First-principles data

[r²SCAN] LaNiIr4 (Cmmm, no. 65): density ρ = 15.69 g cm⁻³, cohesion energy = 6.49 eV atom⁻¹, density of states at the Fermi energy = 0.97 per eV per atom
[G0W0 from r2SCAN] Ba4O3F2 (C2/m, no. 12): minimum direct gap from r²SCAN-based G₀W₀ = 5.05 eV, lowest direct bandgap relative to the fundamental bandgap (one-shot GW from r2SCAN) = 0.25 eV
[r²SCAN] Mg3Sc2Si3O12 (P2_1/c, no. 14): magnetization M = 0.00 μ_B/atom
[PBE] HgCrO4 (Cmcm): volume per atom = 15.8 Å³/atom
[r2SCAN+rVV10] Ba2HgPb (Fm-3m, no. 225): calculated E_g = 0.00 eV
[r2SCAN+U+rVV10] Ti2O3 (Immm): density ρ = 4.27 g cm⁻³, E_hull (compound itself excluded from the hull) = -41 meV atom⁻¹; vs experiment: Ti2O3 (corundum, R-3c): density = 4.49 g/cm³
[r2SCAN+rVV10] Ba2FeP2 (Ibam, no. 72): heat of formation = -0.97 eV atom⁻¹
[r²SCAN] PdScO2 (P63/mmc): density ρ = 5.83 g cm⁻³, E_hull (compound itself excluded from the hull) = 123 meV atom⁻¹, cohesion energy = 5.89 eV atom⁻¹, density of states at the Fermi energy = 0.14 per eV per atom
[r²SCAN] Co3PtN (Pm-3m, no. 221): magnetization M = 1.12 μ_B/atom
[r²SCAN] orthorhombic CsAgCl2: volume per atom = 30.1 Å³/atom; vs experiment: volume = 29.84 Å³/atom (diffraction)
[r²SCAN] LuRhPb (P-62m, no. 189), NM calculation: heat of formation = -0.70 eV atom⁻¹
[r²SCAN] HfTi3As2 (Pmn2_1, no. 31): density ρ = 7.85 g cm⁻³, E_hull (compound itself excluded from the hull) = 8 meV atom⁻¹, cohesion energy = 5.32 eV atom⁻¹, density of states at the Fermi energy = 0.67 per eV per atom
[PBEsol] LaI3 (P-62m, no. 189): heat of formation = -1.53 eV atom⁻¹; vs experiment: LaI3 (Cmcm): formation enthalpy = -1.703 eV/atom (298 K)
[r2SCAN+U] Fe2O(PO4) (C2/c, no. 15): maximum on-site magnetic moment = 3.93 μB, μ_0M_s = 0.00 T, lowest energy among non-FM spin configurations, referenced to FM = -57.9 meV per magnetic atom; vs experiment: Fe2O(PO4) (Pnma): ordered moment = 4.22 μB (for Fe, the larger of two iron sites, at 12.1 K)
[r²SCAN] TlBiF6 (R-3m, no. 166): heat of formation = -2.08 eV atom⁻¹
[PBE] TmYbPt6B2 (P4mm, no. 99): K_0 = 178 GPa